Calculated properties

PBE+D3(BJ) gives tetragonal Ga<sub>3</sub>NAs<sub>2</sub> [No. 119] a calculated band gap of 0.0 eV.

rev-vdW-DF2 gives AlBP2 [P-6m2] a calculated band gap of 0.8 eV.

HSE06@PBE predicts that SnSi3Ge4 [P-43m] (+1% biaxial strain in the (001) plane) has a calculated band gap of 0.6 eV.

Measurements on Mo0.8W0.2S2 (alloy) find an optical gap of 1.82 eV (band-gap emission energy, mechanically exfoliated monolayer, photoluminescence). LDA predicts that monoclinic tungsten molybdenum sulfide WMo<sub>4</sub>S<sub>10</sub> [No. 8] ((100) biaxial strain, ε<sub>∥</sub> = +3%, ε<sub>⊥</sub> = 0) has a calculated band gap of 0.6 eV.

PBE gives trigonal AgLiClBr [No. 156] a calculated band gap of 2.1 eV.

As measured, unstrained Ag (Fm-3m) has a band gap of 0 eV (a metal, no gap). r²SCAN predicts that 4H-Ag [No. 194] (biaxially strained by +2.4% in the (0001) plane) has a calculated band gap of 0.0 eV.

HSE03 predicts that monoclinic indium aluminum arsenide In<sub>6</sub>AlAs<sub>7</sub> [No. 8] (uniaxial strain ∥ [100]: +1.6%) has a calculated band gap of 0.4 eV.

HSE06 predicts that rhombohedral hafnium zirconium oxide HfZrO<sub>4</sub> [No. 166] has a calculated band gap of 5.1 eV.

optB86b-vdW predicts that CoFe3B2 [Fmm2] has a calculated band gap of 0.0 eV.

HSE06@PBE gives monoclinic Cd<sub>3</sub>TeO<sub>6</sub> (biaxially strained by -1% in the (001) plane) a calculated band gap of 2.2 eV.

As measured, MgTe (F-43m) has a band gap of 3.4 eV (zincblende, direct, low temperature). PBEsol predicts that zinc-blende MgTe has a calculated band gap of 2.4 eV.

PBE predicts that orthorhombic zirconium ruthenium silicide ZrRuSi<sub>2</sub> [No. 31] has a calculated band gap of 0.0 eV.

PW91 predicts that orthorhombic SnGeO<sub>4</sub> [No. 65] (uniaxial strain ∥ [010]: -0.75%) has a calculated band gap of 0.7 eV.

PBEsol gives monoclinic TiW<sub>4</sub> intermetallic [No. 12] a calculated band gap of 0.0 eV.

PBE gives monoclinic GeSiO<sub>4</sub> [No. 13] (biaxially strained by +2% in the (001) plane) a calculated band gap of 2.6 eV.

PBEsol predicts that orthorhombic LaAu intermetallic [No. 63] (biaxially strained by -1% in the (001) plane) has a calculated band gap of 0.0 eV.

PBEsol gives cubic nickel nitride Ni<sub>4</sub>N [No. 221] a calculated band gap of 0.0 eV.

PBEsol gives cubic magnesium tin oxide Mg<sub>3</sub>SnO [No. 221] a calculated band gap of 0.0 eV.

In the lab, ZnTe (F-43m) shows a band gap of 2.26 eV (298 K). HSE06@PBE gives ZnTe [F-43m] a calculated band gap of 1.9 eV.

HSE06 predicts that hexagonal zirconium telluride ZrTe<sub>2</sub> [No. 194] has a calculated band gap of 0.0 eV.

PBEsol predicts that cubic Ca<sub>3</sub>In intermetallic [No. 225] (biaxially strained by +0.75% in the (111) plane) has a calculated band gap of 0.0 eV.

PBEsol predicts that orthorhombic Cu<sub>3</sub>Ag<sub>3</sub>Sn<sub>2</sub> intermetallic [No. 25] (biaxially strained by -1% in the (001) plane) has a calculated band gap of 0.0 eV.

PBE0 predicts that GeC [P63/mmc] (at 0.5 GPa) has a calculated band gap of 1.7 eV.

LDA gives Ti3SeS2 [Cm] (+0.8% uniaxial strain along [100]) a calculated band gap of 0.0 eV.